Computed values

When CaMnO2 (I41/amd) is calculated with r2SCAN+U, the largest atomic moment is 4.20 μB, the magnetisation is 0.00 T and the lead of parallel spins over the best other order is -30 meV per magnetic atom.
When perovskite MnO3Y is calculated with r2SCAN+U, the largest atomic moment is 3.35 μB, the magnetisation is 0.82 T and the lead of parallel spins over the best other order is 3 meV per magnetic atom. Measurements on it find an ordered moment of 3.1 μB (orthorhombic, for Mn, helical magnetic structure, neutron diffraction). Measurements on MnO3Y (hexagonal, P63cm) find a saturation moment per atom of 0.04 μB (in a saturating field, average per Mn over oxygen-deficient strained film on Al2O3 with coexisting ferromagnetic and antiferromagnetic regions, SQUID magnetometry).
We ran r2SCAN+U on CrRuSbO6 (P42nm) and found that its largest atomic moment is 2.38 μB, its magnetisation is 0.12 T and its lead of parallel spins over the best other order is -83 meV per magnetic atom.
When Al2NiS4 (P3m1) is calculated with r²SCAN, the largest atomic moment is 1.35 μB, the magnetisation is 0.00 T and the lead of parallel spins over the best other order is -178 meV per magnetic atom.
When NiAs-type NiSe is calculated with r2SCAN+rVV10, the largest atomic moment is 1.12 μB, the magnetisation is 0.00 T and the lead of parallel spins over the best other order is -161 meV per magnetic atom.
We ran r2SCAN+rVV10 on CoF4Li (P21/c) and found that its largest atomic moment is 3.02 μB, its magnetisation is 0.00 T and its lead of parallel spins over the best other order is -69.7 meV per magnetic atom. Experiment gives CoF4Li (P21/c) an ordered moment of 3.62 μB (for Co, 2 K, neutron powder diffraction).
We ran r²SCAN on FK3Mn2P2 (P4/nmm) and found that its largest atomic moment is 3.85 μB, its magnetisation is 0.00 T and its lead of parallel spins over the best other order is -493 meV per magnetic atom.
When AlNb2V4Zn (R-3m) is calculated with r²SCAN, the largest atomic moment is 2.03 μB, the magnetisation is 0.00 T and the size of the spin polarisation at Fermi level is 0.0 %.
When FO2V2 (I4/mmm) is calculated with r2SCAN+rVV10, the largest atomic moment is 1.70 μB, the magnetisation is 0.00 T, the size of the spin polarisation at Fermi level is 0.0 % and the lead of parallel spins over the best other order is -122.1 meV per magnetic atom.
We ran PBE on AgCrF6Tl2 (Fm-3m) and found that its largest atomic moment is 2.39 μB, its magnetisation is 0.00 T and its lead of parallel spins over the best other order is 0.0 meV per magnetic atom.
We ran PBE on O6TiVY2 (P21/c) and found that its largest atomic moment is 1.79 μB, its magnetisation is 0.00 T and its lead of parallel spins over the best other order is -13 meV per magnetic atom.
We ran r²SCAN on γ′-Co3Ta and found that its largest atomic moment is 0.84 μB, its magnetisation is 0.45 T, its size of the spin polarisation at Fermi level is 92 % and its lead of parallel spins over the best other order is 25 meV per magnetic atom.